Calculated properties

- Gd2SiO4Te (space group Pbcm): r2SCAN meta-GGA calculated least direct gap slope with log volume -4.38 eV, log moment slope with log volume 0.02, hydrostatic bulk modulus 118 GPa
- AgAlGeSe4 (space group I-4, tetragonal): r²SCAN+rVV10 calculated least direct gap slope with log volume -1.53 eV, hydrostatic bulk modulus 39.4 GPa
- SrLaCuSe3 (space group Cmcm, orthorhombic): r²SCAN+rVV10 calculated least direct gap slope with log volume -0.22 eV, hydrostatic bulk modulus 48.3 GPa
- C16H16CdN6O8 (space group P-1, triclinic): r²SCAN+rVV10 calculated least direct gap slope with log volume -0.98 eV, hydrostatic bulk modulus 20.6 GPa
- half-Heusler YPdBi: r2SCAN meta-GGA calculated least direct gap slope with log volume -6.59 eV, hydrostatic bulk modulus 86.3 GPa
- W2MoS6 (space group P-6m2, hexagonal): r²SCAN+rVV10 calculated least direct gap slope with log volume -1.00 eV, hydrostatic bulk modulus 36.5 GPa
- BaSrSiSe4 (space group P21/m, monoclinic): r²SCAN+rVV10 calculated least direct gap slope with log volume 2.38 eV, hydrostatic bulk modulus 34.5 GPa
- BaSnSiSe4 (space group P21/m, monoclinic): r²SCAN+rVV10 calculated least direct gap slope with log volume 2.33 eV, hydrostatic bulk modulus 23.7 GPa
- MnTeO4 (space group P21/c, monoclinic): r²SCAN+U calculated least direct gap slope with log volume 1.32 eV, log moment slope with log volume 0.09, hydrostatic bulk modulus 141 GPa
- Zn2MoO4(TeO3) (space group P21, monoclinic): r2SCAN meta-GGA calculated least direct gap slope with log volume -0.21 eV, hydrostatic bulk modulus 45.2 GPa
- Ag6InF12 (space group R-3, rhombohedral): r2SCAN meta-GGA calculated least direct gap slope with log volume -0.76 eV, log moment slope with log volume 0.16, hydrostatic bulk modulus 64.3 GPa
- ErWO4Cl (space group C2/m, monoclinic): r2SCAN meta-GGA (remark: 4f levels left out) calculated least direct gap slope with log volume -0.86 eV, hydrostatic bulk modulus 80.2 GPa
- GeAsSe (space group C2/m, monoclinic): r²SCAN+rVV10 calculated least direct gap slope with log volume 0.67 eV, hydrostatic bulk modulus 23.7 GPa
- CsRb2Cu3As2 (space group R-3m, rhombohedral): r²SCAN+rVV10 calculated least direct gap slope with log volume 0.18 eV, hydrostatic bulk modulus 26.8 GPa
- Mg2NiSbO6 (space group P21/m): r²SCAN+U calculated least direct gap slope with log volume -2.41 eV, log moment slope with log volume 1.71, hydrostatic bulk modulus 160 GPa
- RbGdW2O8 (space group C2/c, monoclinic): r2SCAN meta-GGA calculated least direct gap slope with log volume 0.96 eV, log moment slope with log volume 0.01, hydrostatic bulk modulus 98.1 GPa
- MgV4O8 (space group Pm, monoclinic): r²SCAN+U calculated least direct gap slope with log volume 3.38 eV, log moment slope with log volume 0.07, hydrostatic bulk modulus 116 GPa
- SrTiSi2O7 (space group C2, monoclinic): r2SCAN meta-GGA calculated least direct gap slope with log volume -5.77 eV, hydrostatic bulk modulus 142 GPa
- Ho2HgO4 (space group C2/m, monoclinic): r2SCAN meta-GGA (remark: 4f levels left out) calculated least direct gap slope with log volume -1.03 eV, hydrostatic bulk modulus 125 GPa
- cubanite (CuFe2S3) (space group Pnma, orthorhombic): r2SCAN meta-GGA calculated least direct gap slope with log volume 0.59 eV, log moment slope with log volume 0.39, hydrostatic bulk modulus 70.0 GPa [measured: bulk modulus 55.3 GPa (orthorhombic cubanite, single crystal, 300 K, single-crystal X-ray compression)]
- NiAlW2O8 (space group P1, triclinic): r²SCAN+U calculated least direct gap slope with log volume 1.94 eV, log moment slope with log volume 0.18, hydrostatic bulk modulus 203 GPa
- InF3 (space group Pm-3m, cubic): r2SCAN meta-GGA calculated least direct gap slope with log volume -10.4 eV, hydrostatic bulk modulus 97.0 GPa
- BaMn(BO3)2 (space group R-3, rhombohedral): r²SCAN+U calculated least direct gap slope with log volume -4.04 eV, log moment slope with log volume 0.42, hydrostatic bulk modulus 106 GPa
- Ba(BrO3)2 (space group C2/c, monoclinic): r2SCAN meta-GGA calculated least direct gap slope with log volume 0.97 eV, hydrostatic bulk modulus 17.6 GPa
- Fe3(AsO4)2(O2)4 (space group P1): r²SCAN+U calculated least direct gap slope with log volume 1.06 eV, log moment slope with log volume 0.10, hydrostatic bulk modulus 38.0 GPa
- calcite-type FeBO3 (space group R-3c, rhombohedral): r²SCAN+U calculated least direct gap slope with log volume -2.29 eV, log moment slope with log volume 0.09, hydrostatic bulk modulus 190 GPa [measured: bulk modulus 223.5 GPa (trigonal, 298 K, adiabatic, Hill average from measured single-crystal stiffnesses, Brillouin scattering)]
- La6Al2GeS14 (space group P3): r2SCAN meta-GGA calculated least direct gap slope with log volume 0.64 eV, hydrostatic bulk modulus 60.5 GPa
- schafarzikite-type NiSb2O4: r²SCAN+U calculated least direct gap slope with log volume 3.83 eV, log moment slope with log volume -0.01, hydrostatic bulk modulus 64.4 GPa
- C10H14CdN8O2 (space group P-1, triclinic): r²SCAN+rVV10 calculated least direct gap slope with log volume 2.35 eV, hydrostatic bulk modulus 12.8 GPa
- RbCd(CO3)F (space group P-6c2): r2SCAN meta-GGA calculated least direct gap slope with log volume -1.34 eV, hydrostatic bulk modulus 48.3 GPa
- ordered Hg0.5Cd0.5O (space group R-3m, rhombohedral): r2SCAN meta-GGA calculated least direct gap slope with log volume -0.01 eV, hydrostatic bulk modulus 80.9 GPa
- BiCuMgS3 (space group P21/m, monoclinic): r2SCAN meta-GGA calculated least direct gap slope with log volume -7.53 eV, hydrostatic bulk modulus 54.7 GPa